crystal; space group; case; theory; remark; result; expt.
PtS₈Sn₂Ti; P2/m, monoclinic; [100] axis strained uniaxially by -1.5%; optB88-vdW; -; electronic DOS in a window of about ±0.4 eV centered on the Fermi energy 0.165 states/eV per atom; -
SnTe₄W; P2/m, monoclinic; -; LDA (VWN); -; electronic DOS in a window of about ±0.2 eV centered on the Fermi energy 0.523 states/eV per atom; -
Hf₄PtS₈SeTe; -; freestanding sheet; HSE06@PBE; -; calculated Eg^dir 0.808 eV; -
GaIn₃N₆Sc₂; Cm, monoclinic; -1% isotropic strain within the (100) plane; PBEsol; -; "lattice parameter a 14.13 Å; b-axis lattice constant 3.191 Å; unit-cell edge length c 6.310 Å; crystal density 7.059 g/cm3; ⟨dNN⟩ 2.215 Å; shortest In–neighbor distance in the first coordination shell 2.236 Å"; -
PbSSeSn; Pm, monoclinic; -; LDA; -; hole effective mass (harmonic mean over directions) 0.384 mₑ; -
CdO₆Zn₅; Cm, monoclinic; -4.5% isotropic strain within the (010) plane; PBE; -; mean in-plane stress σ∥ (positive = tensile) -6.301 GPa; -
La₂MnO₆Ti; Fm-3m, cubic; -; MACE-MPA-0 (machine-learned potential); -; atomic volume 12.8 Å³ per atom; -
chalcopyrite CuGaSe₂; -; at 2 gigapascals; PBEsol; without LO-TO splitting; ω_max(Γ) 254 cm^-1; CuGaSe2 (chalcopyrite, I-42d) at ambient pressure: highest zone-centre phonon 273 cm⁻¹ (single crystal, E mode, Raman)
ordered Ga₀.₅Al₀.₅Sb; Ima2, orthorhombic; -; PET-OMat-S (machine-learned potential); -; formation energy -0.14 eV atom⁻¹; -
NbS₂; -; freestanding sheet; r2SCAN; -; "electronic DOS in a window of about ±0.2 eV centered on the Fermi energy 0.945 states/eV per atom; mean in-plane stiffness (2D Young's modulus) 92.64 N/m"; -
ordered W₀.₅Mo₀.₅O₃; Pm, monoclinic; -; rev-vdW-DF2; -; "shortest Mo–neighbor distance in the first coordination shell 1.678 Å; distance from Mo to its farthest first-shell neighbor 2.101 Å"; -
ordered Sn₀.₁₂₅Si₀.₈₇₅C; P3m1, trigonal; -; PET-MAD-S 1.6 (machine-learned potential); -; "isotropic shear modulus μ (Hill approximation) 155.7 GPa; VRH-averaged elastic modulus E 369.7 GPa; C11 422.9 GPa; C12 102.5 GPa; C13 59.64 GPa; C33 484.8 GPa"; -
Ca₂Cl₇Rb₃; I4/mmm, tetragonal; -; LDA; -; hole effective mass (harmonic mean over directions) 2.041 mₑ; -
MgCr2O4; I41/amd; -; LDA+U; -; net spin moment 0.00 μB/atom; -
CrNaO₂; C2/m, monoclinic; -4.5% isotropic strain within the (001) plane; PBEsol; -; atomic volume 9.4 Å³ per atom; -
NaLiTe2; P63/mmc; -; r2SCAN; -; calculated Eg^dir 0.475 eV; -
CoMnNi₅Pt; Pmmm, orthorhombic; -1.5% biaxial strain in (001), no Poisson relaxation; PBE; -; "electronic DOS in a window of about ±0.2 eV centered on the Fermi energy 1.260 states/eV per atom; degree of spin polarisation around EF -41.57 %; largest local spin magnetic moment μ_spin 3.241 μB; E_strain 7.514 meV/atom; mean in-plane stress σ∥ (positive = tensile) -6.988 GPa"; -
Ge3Si7; R3m; -; PET-MAD-S 1.6 (machine-learned potential); -; formation energy 0.01 eV atom⁻¹; -
Si₁₂TiV₄Zr; P2, monoclinic; -; MACE-MPA-0 (machine-learned potential); -; frequency of the lowest Γ-point optical mode (negative values denote imaginary frequencies) 152.2 cm^-1; -
Si2C3; I-4m2; -2.4% uniaxial strain along [001]; PBEsol; -; "E_strain 7.166 meV/atom; σ (uniaxial, tension positive) -9.807 GPa"; -
Hf₂O₇Pb₃; I4/mmm, tetragonal; -; r2SCAN; -; me* 0.42 mₑ; -
AgF₆Sn; P-1, triclinic; -; LDA; doubtful; ⟨dNN⟩ 1.986 Å; -
As₄Ca₂P₃V₁₂; P-6, hexagonal; -; PBE; -; net spin moment 0.00 μB/atom; -
O₄ScTa; P-4m2, tetragonal; -; PET-OMat-S (machine-learned potential); -; frequency of the lowest Γ-point optical mode (negative values denote imaginary frequencies) -118.7 cm^-1; -
Co₂SiW; Fm-3m, cubic; -; vdW-DF-cx; -; atomic volume 11.9 Å³ per atom; -
O₄VW; Cmmm, orthorhombic; [100] axis strained uniaxially by -2%; PBEsol; -; "lattice parameter a 6.494 Å; b-axis lattice constant 6.777 Å; unit-cell edge length c 2.810 Å; crystal density 8.023 g/cm3; ⟨dNN⟩ 1.929 Å; shortest V–neighbor distance in the first coordination shell 1.936 Å"; -
ordered Ga₀.₅Al₀.₅P; P-4m2, tetragonal; -; PBE; -; θD from elastic constants 473.3 K; -
In2PBi; R3m; -2.4% uniaxial strain along [11-20]; vdW-DF; -; "electronic DOS in a window of about ±0.2 eV centered on the Fermi energy 0.203 states/eV per atom; Fermi velocity averaged over the Fermi surface 3.668 10⁵ m/s; E_strain 1.978 meV/atom; σ (uniaxial, tension positive) -0.811 GPa"; -
cubic BaO₃Ti; Pm-3m, cubic; -1.5% isotropic strain within the (001) plane; PBEsol; -; atomic volume 12.4 Å³ per atom; unstrained BaO3Ti (Pm-3m): volume 13.14 Å³/atom (298 K, diffraction)
P₂RuZn; R3m, rhombohedral; +1.6% isotropic strain within the (0001) plane; AM05; -; "electronic DOS in a window of about ±0.2 eV centered on the Fermi energy 0.783 states/eV per atom; Fermi velocity averaged over the Fermi surface 3.438 10⁵ m/s"; -
ordered Sc₀.₅In₀.₅N; R-3m, rhombohedral; [0001] axis strained uniaxially by +3%; PBE; -; me* 0.38 mₑ; -
GeNi₂Pt₂Si₃; Pm, monoclinic; -; PET-OMat-S (machine-learned potential); -; "isotropic shear modulus μ (Hill approximation) 62.11 GPa; VRH-averaged elastic modulus E 164.7 GPa"; -